{"compound": "monoclinic ScAgMgTe3", "space_group": "Cm, no. 8", "method": "BLYP+SOC", "remark": "doubtful: it includes the strain energy of another functional's geometry", "energy of formation [eV/atom]": -0.86}
{"compound": "stannite-type SnCdCu2Te4", "method": "HSE06", "calculated band gap [eV]": 0.67}
{"compound": "Cu3SbS4", "space_group": "P-43m", "method": "PBEsol", "density of states within about 0.2 eV of the Fermi level [states/eV per atom]": 0.283}
{"compound": "LiHg2TlSeS3", "space_group": "Cm", "method": "PBEsol", "hole mass (harmonic mean over directions) [m_e]": 0.158, "shear modulus (Hill average) [GPa]": 13.88, "Young's modulus (Hill average) [GPa]": 37.60, "highest zone-centre vibration of the computed cell [cm⁻¹]": 371.0, "energy of mixing from LiHg2TlS4 and LiHg2TlSe4 in the I-42m structure [meV/atom]": 1.194, "Poisson's ratio (Hill average)": 0.354}
{"compound": "monoclinic PdSe5", "space_group": "P2/m, no. 10", "method": "PBEsol", "energy of formation [eV/atom]": -0.16}
{"compound": "Bi2Te3-type In2Te3", "space_group": "R-3m", "system": "-1.2% uniaxial strain along [0001]", "observed": "unstrained In2Te3 (F-43m): volume 35.18 Å³/atom (diffraction)", "method": "r2SCAN+D3(BJ)", "volume [Å³/atom]": 30.7}
{"compound": "trigonal ScInRb2S4", "space_group": "P-3m1, no. 164", "method": "optB86b-vdW", "mean electron mass [m_e]": 0.90}
{"compound": "Cd2Sb2O7", "space_group": "C2/m", "method": "Hartree-Fock", "volume [Å³/atom]": 15.8}
{"compound": "orthorhombic MoNb4Si", "space_group": "Cmmm, no. 65", "method": "PET-OMat-S (machine-learned potential)", "volume [Å³/atom]": 17.0}
{"compound": "monoclinic AlNaSe2", "space_group": "C2, no. 5", "system": "+2.4% [010] uniaxial strain", "method": "PBEsol", "static permittivity": 4.8}
{"compound": "hexagonal NaIF2", "space_group": "P6_3/mmc, no. 194", "method": "HSE12", "calculated smallest direct gap [eV]": 2.244}
{"compound": "Cd2MnS3", "space_group": "P63mc", "system": "+3% biaxial strain in the (11-20) plane", "method": "HLE17", "remark": "not the ground state", "calculated band gap [eV]": 1.87}